CuZn2GaS4 (I-42m); PET-MAD-S 1.6 (machine-learned potential); volume: 19 A^3/atom [measured: volume 19.03 Å³/atom (299 K, diffraction)]